First-principles data

Hf4Ta3WSi4 (space group I-42m, #121) was studied in PBEsol, where its atomic volume equals 17.2 A^3/atom.

ZrZnPb2 (space group P4/mmm, #123) (under 1.5 GPa pressure) was studied in MS-PBEl (remark: doubtful), where its average v_F equals 6.276 10⁵ m/s.

bct Si (space group I4/mmm, #139) (uniaxial strain ∥ [001]: -0.75%) was studied in WC, where its atomic volume equals 21.4 A^3/atom. Experiment gives unstrained Si (Fd-3m) a volume of 20.02 Å³/atom (diffraction).

CdAg2TiS4 (space group I-4, #82) was studied in PBEsol, where its lowest zone-center optical phonon frequency (negative if imaginary) equals 31.69 cm-1, its average high-frequency dielectric constant equals 8.738 and its isotropically averaged refractive index n(λ → ∞) equals 2.956.

Within PBEsol, In4Al3P6Sb (space group Cm, #8) is found to have a lowest zone-center optical phonon frequency (negative if imaginary) of 50.59 cm-1.

VPd2Au (space group P4/mmm, #123) (uniaxial strain ∥ [100]: -0.75%) was studied in HSE06, where its DOS within ~0.2 eV of E_F equals 0.696 states/eV per atom, its average v_F equals 4.734 10⁵ m/s, its ΔE vs. the undeformed cell equals 0.387 meV per atom and its uniaxial normal stress (compression negative) equals -0.263 GPa.

B5P3Sb2 (space group R3m) (+1% biaxial strain in the (0001) plane) was studied in SevenNet-0+D3(BJ) (machine-learned potential), where its atomic volume equals 14.2 A^3/atom.

Ba3Bi2O5Se (space group P4/mmm) was studied in r²SCAN, where its lowest zone-center optical phonon frequency (negative if imaginary) equals -39.84 cm-1.

Sr2FeH6 (space group Fm-3m, #225) was studied in PBEsol, where its calculated direct band gap equals 1.226 eV.

Within rigid-ion Morse (force field), MnSiO3 (space group R-3, #148) (+0.8% biaxial strain parallel to (0001)) is found to have a ΔE vs. the undeformed cell of 1.475 meV per atom and an avg. in-plane stress (+ = tension) of 2.921 GPa.

Hf2Sn (space group I4/mcm) was studied in HSE06 (remark: doubtful: it includes the strain energy of another functional's geometry), where its E_f equals -0.37 eV atom⁻¹.

Within r²SCAN, Ta2ZnC (space group R-3m, #166) is found to have a phonon-limited in-plane resistivity ρ_ab at 300 K of 34.55 μΩ cm, a phonon contribution to the c-axis resistivity at 300 K of 25.65 μΩ cm, an electron-phonon coupling strength λ of 0.264 and an electron mean free path at 300 K of 10.72 nm.

Within HISS, IrCo7 (space group Fm-3m, #225) (in the IrRh7 lattice) (remark: doubtful: the run may have ended in a false, metastable or unconverged electronic or spin state; without LO-TO splitting) is found to have an ω_max(Γ) of 274 cm-1.

Within rev-vdW-DF2, InGa4AlSb6 (space group P3m1, #156) is found to have an atomic volume of 30.5 A^3/atom.

VS2 (space group Pa-3, #205) was studied in r2SCAN+rVV10, where its maximum local spin moment equals 2.455 Bohr magnetons.

Within PET-OMat-S (machine-learned potential), IrRhPt4Al6 (space group I4/mmm, #139) is found to have a Hill shear modulus of 52.37 GPa, an aggregate Young's modulus Y (VRH) of 141.3 GPa, a stiffness matrix element C11 of 248.3 GPa, a stiffness matrix element C12 of 112.1 GPa, a stiffness matrix element C13 of 140.0 GPa and a stiffness matrix element C33 of 159.4 GPa.

Within rVV10, NbSe2Cl2 (space group C2/m) is found to have an atomic volume of 23.9 A^3/atom. Measurements on NbSe2Cl2 (P-1) find a volume of 23.68 Å³/atom (diffraction).

Within HSE06, Hf3SiC (space group Cmcm, #63) is found to have a calculated energy band gap of 0.00 eV.

Within PBEsol, Sc4PSe3 (space group Pm-3m, #221) (+1% biaxial strain parallel to (111)) is found to have an atomic volume of 19.4 A^3/atom.

Within r²SCAN, Nb2PdSi2 (space group Immm, #71) (uniaxial strain ∥ [100]: +1.5%) (remark: without LO-TO splitting) is found to have an ω_max(Γ) of 482 cm-1.

ordered Sn0.25Ge0.625Si0.125 (space group P3m1, #156) was studied in r²SCAN, where its lowest zone-center optical phonon frequency (negative if imaginary) equals 44.04 cm-1.

VCrB2 (space group Amm2, #38) (under 10 GPa pressure) was studied in r²SCAN, where its lowest zone-center optical phonon frequency (negative if imaginary) equals 285.6 cm-1.

TaMoCoPt (space group Pmmm, #47) was studied in r2SCAN+rVV10, where its atomic volume equals 14.4 A^3/atom.

Si2MoWO10 (space group P-1, #2) was studied in SevenNet-0 (machine-learned potential), where its bulk modulus equals 69 GPa.

BaTiNb2O8 (space group P-3m1, #164) (uniaxial strain ∥ [11-20]: -3%) was studied in DD-r2SCANH, where its calculated energy band gap equals 5.62 eV.

Li2TiN2 (space group P-3m1) was studied in PBEsol, where its lowest zone-center optical phonon frequency (negative if imaginary) equals 137.3 cm-1.

HfNiC (space group P-62m) was studied in r²SCAN (remark: doubtful), where its phonon-limited in-plane resistivity ρ_ab at 300 K equals 112.0 μΩ cm, its phonon contribution to the c-axis resistivity at 300 K equals 41.66 μΩ cm, its electron-phonon coupling strength λ equals 0.159 and its electron mean free path at 300 K equals 10.57 nm.

Within SevenNet-0 (machine-learned potential), Co3Ge (space group Pm-3m, #221) (remark: without LO-TO splitting) is found to have an ω_max(Γ) of 231 cm-1.

Within MS-B86bl, HfZrSiP (space group R3m, #160) (in the HfZrAsP lattice) is found to have a DOS within ~0.2 eV of E_F of 0.690 states/eV per atom and an average v_F of 2.976 10⁵ m/s.

BiInS3 (space group P2_1/m, #11) (-0.8% biaxial strain parallel to (010)) was studied in DD-RSH-CAM, where its calculated energy band gap equals 2.06 eV. In experiments on BiInS3 (Pnma), the band gap is 1.3 eV (film, 500 nm, optical absorption).

TiCr3N4 (space group Pm-3m, #221) was studied in PBEsol+SOC (remark: not the ground state), where its magnetization M equals 0.95 Bohr magnetons per atom.

MgScTa (space group I4mm, #107) was studied in LAK, where its E_f equals 0.10 eV atom⁻¹.